With PBE+D4, we obtain for GaInO2 (space group P-6m2) a ΔEf of -1.24 eV atom⁻¹.

Calculations on ZnSiN2 (zinc silicon nitride) (space group R3m) (-0.8% equibiaxial strain in (0001)) with DFT-PBE yield a strain perpendicular to the (0001) plane of 0.388 %.

With DFT-PBEsol, we obtain for half-Heusler NiScSb (space group F-43m) an average volume per atom of 18.3 Å³ per atom.

With DFT-HSE06, we obtain for Ga2AlSb3 (space group Imm2) a calculated electronic band gap of 1.30 eV.

In experiments on unstrained FeCO3 (R-3c), the volume is 9.75 Å³/atom (diffraction). With SevenNet-0 (machine-learned potential), we obtain for siderite (FeCO3) (space group R-3c) (+1% biaxial strain in the (11-20) plane) an average volume per atom of 10.3 Å³ per atom.

With DFT-r2SCAN, we obtain for B3PAs2 (space group Imm2) (+2.4% equibiaxial strain in (100)) a frequency of the lowest Γ-point optical mode (negative values denote imaginary frequencies) of 189.1 cm-1.

Calculations on GeSc2Te4 (space group I-4m2) with PET-MAD-S 1.6 (machine-learned potential) yield an average volume per atom of 29.5 Å³ per atom.

In experiments on SbTaO4 (Pna21), the band gap is 3.7 eV (powder, diffuse reflectance). Calculations on SbTaO4 (space group I-4m2) with DFT-PBEsol yield a calculated minimum direct energy gap of 1.911 eV.